First-principles data

According to r2SCAN, YTaO4 (P-4m2) has a lowest optical-branch frequency at the BZ center (negative for an imaginary mode) of -179.1 cm⁻¹. According to PBE, TlInSSe (P4/mmm) has a lowest optical-branch frequency at the BZ center (negative for an imaginary mode) of -42.62 cm⁻¹. According to SevenNet-l3i5 (machine-learned potential), Ga2AlAs3 (Imm2) (under biaxial strain of -2% in the (001) plane) has a lowest optical-branch frequency at the BZ center (negative for an imaginary mode) of 75.95 cm⁻¹. At the PBE level, In2GeSiO7 (Cm) shows a lowest optical-branch frequency at the BZ center (negative for an imaginary mode) of 95.30 cm⁻¹ and an average electronic part of the relative permittivity of 3.700. At the MACE-MPA-0 (machine-learned potential) level, ZrGeO4 (P-4m2) shows a lowest optical-branch frequency at the BZ center (negative for an imaginary mode) of -69.02 cm⁻¹. At the LDA level, PbSe (Cmcm) (+2.4% strain along [100], no Poisson relaxation) shows a lowest optical-branch frequency at the BZ center (negative for an imaginary mode) of 30.77 cm⁻¹. According to MACE-MPA-0 (machine-learned potential), SnSe2 (P42/mnm) has a lowest optical-branch frequency at the BZ center (negative for an imaginary mode) of -52.27 cm⁻¹. At the PBE level, L12 LuAl3 (Pm-3m) (+1% biaxial strain in the (001) plane) shows a lowest optical-branch frequency at the BZ center (negative for an imaginary mode) of 157.3 cm⁻¹. At the PBEsol level, Cs2S3 (Cmc21) (-2% biaxial strain in the (010) plane) shows a lowest optical-branch frequency at the BZ center (negative for an imaginary mode) of 27.94 cm⁻¹. At the MACE-MPA-0 (machine-learned potential) level, La2MnAlO6 (C2/m) shows a lowest optical-branch frequency at the BZ center (negative for an imaginary mode) of 25.45 cm⁻¹. According to PBE+D3(BJ), Al3InP4 (P-43m) (+1% uniaxial strain along [001]) has a lowest optical-branch frequency at the BZ center (negative for an imaginary mode) of 90.31 cm⁻¹. According to PBE, LaTi2TaO8 (I-4m2) has a lowest optical-branch frequency at the BZ center (negative for an imaginary mode) of 99.14 cm⁻¹, an average electronic part of the relative permittivity of 5.266, a directionally averaged long-wavelength refractive index of 2.295 and an extraordinary minus ordinary refractive index of 0.214. According to PBEsol, a free-standing 2D crystal of ordered GeS0.5Se0.5 (+2% in-plane biaxial strain) has a lowest optical-branch frequency at the BZ center (negative for an imaginary mode) of 74.30 cm⁻¹. According to PBE+D3(BJ), WS2 (P63/mmc) has a lowest optical-branch frequency at the BZ center (negative for an imaginary mode) of 30.13 cm⁻¹, an average electronic part of the relative permittivity of 11.61 and a directionally averaged long-wavelength refractive index of 3.407. Experimentally, it has a refractive index of 2.44 (layered, uniaxial, at 1550 nm, along c, spectroscopic ellipsometry). Experimentally, WS2 (3R, R3m) has an electronic permittivity of 19 (in the basal plane, 298 K, derived from reflectance at 0.83 um). At the rev-vdW-DF2 level, YSc2N3 (Immm) shows a lowest optical-branch frequency at the BZ center (negative for an imaginary mode) of 143.8 cm⁻¹. According to rigid-ion Morse (force field), ordered Sn0.25Si0.75O2 (P-4m2) has a lowest optical-branch frequency at the BZ center (negative for an imaginary mode) of -58.67 cm⁻¹. According to MACE-MPA-0 (machine-learned potential), TlGaSeTe (C2) has a lowest optical-branch frequency at the BZ center (negative for an imaginary mode) of 15.92 cm⁻¹. At the MACE-MPA-0 (machine-learned potential) level, CaCN2 (R-3m) shows a lowest optical-branch frequency at the BZ center (negative for an imaginary mode) of 232.3 cm⁻¹. According to PET-OMat-S (machine-learned potential), NiPb2 (Pnnm) has a lowest optical-branch frequency at the BZ center (negative for an imaginary mode) of 35.82 cm⁻¹. At the r2SCAN level, MgBi (P-6m2) (remark: doubtful: it relaxed to a cell whose proportions differ from the given one's by over 8%) shows a lowest optical-branch frequency at the BZ center (negative for an imaginary mode) of 131.2 cm⁻¹. According to SevenNet-l3i5 (machine-learned potential), SrSn2Sb2 (P-3m1) has a lowest optical-branch frequency at the BZ center (negative for an imaginary mode) of 47.21 cm⁻¹. At the r2SCAN level, NbZrC2 (P4/mmm) shows a lowest optical-branch frequency at the BZ center (negative for an imaginary mode) of 213.9 cm⁻¹. According to MACE-MPA-0+D3(BJ) (machine-learned potential), hexagonal Li3P (P63/mmc) (under biaxial strain of +1% in the (11-20) plane, other dimensions fixed) has a lowest optical-branch frequency at the BZ center (negative for an imaginary mode) of 129.8 cm⁻¹. According to PBE, ordered Ga0.2Al0.8P (I-4m2) has a lowest optical-branch frequency at the BZ center (negative for an imaginary mode) of 87.22 cm⁻¹, an average electronic part of the relative permittivity of 8.609 and a directionally averaged long-wavelength refractive index of 2.934.